DFT results

formula & space group & case & method & remark & result & observed \\
\hline
Ag3InI6 & P21 & (011) surface & r²SCAN+rVV10 & - & surface energy σ 0.18 J m⁻² & - \\
Cu$_2$AgSbSe$_4$ & I$\bar{4}$2m, #121 & - & DFT-HSE06 & - & net magnetization 0.00 μB per atom & - \\
La$_2$B$_4$O$_9$ & P$\bar{1}$, #2 & - & HSE06, of the electrons alone, at long wavelengths & - & birefringence δ 0.045; refractive index n 1.824 & - \\
SnCr$_{12}$Ba$_{17}$S$_{36}$ & P1, #1 & (011) surface & DFT-r2SCAN & may be polar & surface energy σ 0.66 J m⁻² & - \\
Sc$_2$Ge & Pnma, #62 & (101) surface & r²SCAN+rVV10 & - & workfunction 3.58 eV & - \\
MnWO4 & P2/c & (010) surface, on: cation & r²SCAN+U & - & ΔE$_{ads}$(CO) at a metal/metalloid cation site -0.35 eV; ΔE$_{ads}$(H$_2$O) at a metal/metalloid cation site -0.82 eV; cation-site adsorption energy of CO relative to that of H$_2$O 0.47 eV & - \\
W15Mo16Cr & F-43m & dilute Cr solute & DFT-r2SCAN & - & dopant heat of solution ΔH$_{sol}$ 0.62 eV; dopant solution energy at the solubility limit 0.62 eV; impurity relaxation volume Ω$_{rel}$ -4.0 Å^3; binding energy of the impurity-vacancy pair 0.03 eV & - \\
Ga2AlN3 & Imm2 & - & G0W0 with spin-orbit coupling & - & computed band gap E$_g$ 4.19 eV & Ga2AlN3 (alloy, P63mc): band gap = 4.09 eV (film, photoluminescence peak) \\
ZrCdF$_6$ & R$\bar{3}$, #148 & (0001) surface & r²SCAN+rVV10 & - & ionisation energy 9.67 eV & - \\
Pt$_6$MnW & P4/mmm, #123 & - & DFT-r2SCAN & - & ΔH$_f$ -0.40 eV/atom & - \\
cubic perovskite SnSrO$_3$ & - & (210) surface & r²SCAN+rVV10 & - & surface energy σ 1.73 J m⁻² & - \\
GaLiO$_2$ & Pna2$_1$, #33 & - & DFT-HSE06 & - & net magnetization 0.00 μB per atom & - \\
Mg$_{16}$Ge$_7$Si$_8$CN$_{32}$ & Cm, #8 & - & r²SCAN, harmonic & - & lowest zone-center optical phonon frequency from r2SCAN (imaginary modes shown as negative) 137 cm-1; highest zone-centre mode frequency from r²SCAN, neglecting LO–TO splitting 959 cm-1; lowest cell-doubling phonon frequency (r2SCAN, negative if imaginary) 69 cm-1; max. imag. phonon freq. (r2SCAN, listed as negative, 0 if none) 0 cm-1; highest lattice vibrational frequency from the r2SCAN meta-GGA 995 cm-1; average phonon frequency (r2SCAN) 494 cm-1 & - \\
V$_3$NbO$_{10}$ & P$\bar{4}$m2, #115 & - & r²SCAN+rVV10 & - & crystal density 3.76 g/cm³; energy above the convex hull of competing phases 91 meV atom⁻¹; E$_{coh}$ 6.08 eV/atom & - \\
Sr8Ca18HgO27 & R-3m & - & DFT-r2SCAN & - & mean atomic volume 14.8 Å³/atom & - \\
Co14Pt & P42/mnm & - & DFT-r2SCAN & - & ΔH$_f$ 0.07 eV/atom & - \\
YCuOSe & P4/nmm & - & HSEsol & - & computed band gap E$_g$ 2.46 eV & optical gap = 2.58 eV (tetragonal, powder, direct, diffuse reflection) \\
K8Pb3SnCl16 & C2/m & - & r²SCAN+rVV10 & - & crystal density 3.16 g/cm³; energy above the convex hull of competing phases 15 meV atom⁻¹; E$_{coh}$ 3.38 eV/atom & - \\
Al$_2$Zn$_2$O$_5$ & R3m, #160 & (01$\bar{1}$2) surface & DFT-r2SCAN & may be polar & surface energy σ 1.36 J m⁻² & - \\
Lu7Y8MnO16(O2)8 & P1 & (03-2) surface & DFT-r2SCAN & - & surface energy σ 0.99 J m⁻² & - \\
Zn4Te3Se & P-43m & - & DFT-r2SCAN & - & rigidity modulus 26 GPa; E 68 GPa & - \\
Ir$_2$Cs$_3$O$_8$ & R$\bar{3}$m, #166 & - & DFT-r2SCAN & - & ΔH$_f$ -1.08 eV/atom & - \\
Co$_8$LaSi$_5$ & I4/mcm, #140 & (110) surface & DFT-r2SCAN & - & surface energy σ 2.09 J m⁻² & - \\
Hg3BeS4 & Pmn21 & - & r²SCAN+rVV10 & - & ΔH$_f$ -0.44 eV/atom & - \\